According to GFN1-xTB (tight binding), In5GaP5Sb [Pmm2] has an average volume per atom of 27 A^3/atom.
According to GGA-PBEsol, cubic perovskite BaFeO$_3$ (at 3 GPa) has an average volume per atom of 12 A^3/atom. In the lab, BaFeO3 (R3m) at ambient pressure shows a volume of 13.08 Å³/atom (293 K, diffraction).
At the LMBJ level, Ag$_2$ZnIn$_2$Se$_4$S [#8] shows an average electron effective mass of 0.17 m_e.
At the PET-OMAD-S (machine-learned potential) level, ordered CdTe$_{0.5}$S$_{0.5}$ [#115] shows an excess enthalpy over a mechanical mixture of F$\bar{4}$3m CdTe and F$\bar{4}$3m CdS of 35.45 meV per atom.
At the SevenNet-l3i5 (machine-learned potential) level, HfAl$_2$Si (hafnium aluminum silicide) [#139] (remark: without LO-TO splitting) shows a highest optical phonon frequency at Γ of 338 1/cm.
At the GGA-PBEsol level, Mg4Zn3O7 [I4/mmm] shows a compression modulus of 172 GPa.
At the mBJ level, InSbO3 [R3m] shows an average electron effective mass of 0.60 m_e.
According to HSE, Al$_3$NP$_2$ [#186] (at 7.5 GPa) has a computed band gap E$_g$ of 1.0 eV.
According to MN15-L, SnGe3 [P-4m2] (+1% biaxial strain in the (001) plane, other dimensions held) has a computed band gap E$_g$ of 0.0 eV.
At the GGA-PBEsol level, LaAu2Zn2 [I4/mmm] (+1% uniaxial strain along [001]) shows an average volume per atom of 20 A^3/atom.
According to r²SCAN, Ba$_3$In$_2$P$_4$ (barium indium phosphide) [#15] has a mean bond length at the P site for 2-fold coordination of 2.611 Å.
At the HSE level, intermetallic SrMgZn$_2$ [#160] (remark: doubtful: it includes the strain energy of another functional's geometry) shows a ΔH$_f$ of -0.1 eV/atom.
According to MACE-MPA-0 (machine-learned potential), YLuH4 [P4/mmm] (1 + 1 superlattice) has an isotropic shear modulus μ (Hill approximation) of 63.80 GPa, an E$_{Hill}$ of 156.6 GPa, a Poisson's ratio (Hill) of 0.227, a speed of sound (longitudinal, polycrystalline) of 5.216 km/s, a speed of sound (shear waves, polycrystal) of 3.099 km/s and a Debye temperature Θ$_D$ from the average sound velocity of 457.2 K.
At the r²SCAN level, VPd [Pmma] (+1.5% uniaxial strain along [100]) (remark: without LO-TO splitting) shows a highest optical phonon frequency at Γ of 233 1/cm.
At the HSE level, intermetallic YPdAl$_5$ [#123] shows an electronic density of states near the Fermi level (within about 0.2 eV) of 0.270 states/eV per atom.
According to WC, TiNb5 [C2/m] has an electronic density of states near the Fermi level (within about 0.2 eV) of 1.562 states/eV per atom.
At the GGA-PBEsol level, PtGe (platinum monogermanide) [#129] shows an electronic density of states near the Fermi level (within about 0.2 eV) of 0.144 states/eV per atom, an intraband plasma frequency ω$_p$ (isotropic average) of 4.741 eV, a Drude plasma frequency for light polarized in the basal plane of 4.750 eV, a Drude ħω_p (c-axis component) of 4.723 eV, a (ρλ)_avg over directions of 21.67 10⁻¹⁶ Ω m² and a basal-plane ρλ of 22.17 10⁻¹⁶ Ω m².
According to r2SCAN+D3(BJ), Hf2TiTe6 [P-3m1] (remark: without LO-TO splitting) has a highest optical phonon frequency at Γ of 254 1/cm.
According to HISS+SOC, NiSnSb (nickel tin antimonide) [#166] has a computed band gap E$_g$ of 0.0 eV.
According to rigid-ion Morse (force field), BaGe$_2$O$_5$ (barium digermanate) [#2] has an average volume per atom of 12 A^3/atom.
According to r²SCAN, Au (gold) (ε_[111] = +1.5%, uniaxial) has a computed band gap E$_g$ of 0.0 eV. As measured, unstrained Au (Fm-3m) has a band gap of 0 eV (a metal, no gap).
According to HSE06+D3, solid hydrogen peroxide (HO) (at 6 GPa) has an average volume per atom of 7 A^3/atom. Experimentally, HO (P41212) at ambient pressure has a volume of 8.24 Å³/atom (diffraction).
According to HSE, Ti2Pt2Au2InAl [P-4m2] has a ΔH$_f$ of -0.7 eV/atom.
According to rVV10, SbNTe [#14] ((001) plane strained biaxially by +1%) has a half-trace of the in-plane stress tensor (compression negative) of 0.118 GPa.
According to PET-OMAD-S (machine-learned potential), Ta2GaGe [R3m] has a frequency of the lowest Γ-point optical mode (negative values denote imaginary frequencies) of 62.98 1/cm.
According to PET-OMAD-S (machine-learned potential), CsRbAuBi [Ama2] has an isotropic shear modulus μ (Hill approximation) of 4.67 GPa, an E$_{Hill}$ of 12.63 GPa, a Poisson's ratio (Hill) of 0.353, a speed of sound (longitudinal, polycrystalline) of 1.780 km/s, a speed of sound (shear waves, polycrystal) of 0.849 km/s and a Debye temperature Θ$_D$ from the average sound velocity of 83.09 K.
At the SCAN level, Mg4S2SeTe [Amm2] shows an average volume per atom of 26 A^3/atom.
At the r2SCAN+D4 level, Li$_2$CaOS [#123] shows a m$_h$* (harmonic average over directions) of 0.761 m_e.
According to r²SCAN, intermetallic WMoIrPt [#47] has a compression modulus of 330 GPa.
According to HSE06+BSE, ilmenite-type LiNbO3 [R-3] has an exciton binding energy (lowest direct state) of 0.995 eV, an energy of the first bright exciton of 4.509 eV and a refractive index at 589 nm including excitonic effects of 2.219. In the lab, LiNbO3 (R3c) shows a refractive index of 2.31 (average index).
At the r2SCAN+D3(BJ)-ATM level, Ca$_2$NI [#194] shows an average volume per atom of 22 A^3/atom.
According to LDA, ordered SrAgSi$_{0.5}$Ge$_{0.5}$ [#99] has an electronic density of states near the Fermi level (within about 0.2 eV) of 0.564 states/eV per atom.